compound; symmetry; case; theory; remark; E_form [eV atom⁻¹]; observed
La1 Lu1 O7 Si2; C2, No. 5; -; MACE-MPA-0+D3(BJ) (machine-learned potential); -; -3.47; -
tantalum monocarbide (TaC); P3m1, No. 156; -; r2SCAN; doubtful: it includes the strain energy of another functional's geometry; -0.21; TaC (fcc metal sublattice, Fm-3m): formation enthalpy = -140 kJ/mol (298 K)
Pt4 Se10 Zr1; P-3m1, No. 164; -; PBE+D3(BJ); -; -0.57; -
Pt2PAsSe6; Cm; -; rev-vdW-DF2; -; -0.12; -
SnSiO4; C2221; -; r2SCAN; -; -2.21; -
β-antimony(III) telluride; -; -; PET-OMAD-S+D3(BJ) (machine-learned potential); -; -0.08; Sb2Te3 (rhombohedral, R-3m): formation enthalpy = -56.5 kJ/mol (298 K)
CsRbMnCl4; I4mm; spins ferromagnetic; PW91; doubtful: it includes the strain energy of another functional's geometry; -1.70; -
Ge1 Pd1 Pt7 Si7; Pm, No. 6; -; r2SCAN; -; -0.64; -
HfWC2; P3m1; -; WC; doubtful: it includes the strain energy of another functional's geometry; -0.03; -
Co1 Rh1; Pm-3m, No. 221; -; PW91; -; 0.19; -
alpha-quartz silicon dioxide; P3221, No. 154; -; PBEsol+D3(BJ); doubtful: it includes the strain energy of another functional's geometry; -2.87; formation enthalpy = -910.9 kJ/mol (low quartz (α-quartz), 298 K)
Mo1 Ru1 Si1; F-43m, No. 216; -; SevenNet-l3i5 (machine-learned potential); -; -0.29; -
TiSnSi2O8; Immm; -; PBE; -; -2.33; -
Fe4 Mn1 W1; P63mc, No. 186; -; PBEsol; -; 0.00; -
barium monosilicide (BaSi); Cmcm, No. 63; -; PET-OMat-S (machine-learned potential); -; -0.43; formation enthalpy = -100.2 kJ/mol (powder, Knudsen effusion vapour pressures)
As1 B2 Sb1; P-4m2, No. 115; -; r2SCAN+D3(BJ)-ATM; doubtful: it includes the strain energy of another functional's geometry; 0.17; -
B2 In1 N4 Y1; R3m, No. 160; -; PET-OMAD-S+D3(BJ) (machine-learned potential); -; 0.16; -
zircon-type calcium chromate; -; -; LAK; doubtful: it includes the strain energy of another functional's geometry; -2.50; formation enthalpy = -1379 kJ/mol, or -2.382 eV/atom (298.15 K)
C3 Mo2 N1 Zr2; R-3m, No. 166; -; PET-MAD-S 1.6 (machine-learned potential); -; -0.56; -
Ge1 S4 Sb2; I-4m2, No. 119; -; LDA; doubtful: it includes the strain energy of another functional's geometry; -0.32; -
Ga2 P1 Sb1; R-3m, No. 166; -; rSCAN; doubtful: it includes the strain energy of another functional's geometry; 0.00; -
niobium arsenide (NbAs); Fm-3m, No. 225; -; SevenNet-l3i5 (machine-learned potential); -; -0.41; -
B2 TaRu; Pm-3m, No. 221; -; PBE; -; -0.27; -
Cu3 Ni1 Pt2; P-3m1, No. 164; -; LDA; doubtful: it includes the strain energy of another functional's geometry; 0.02; -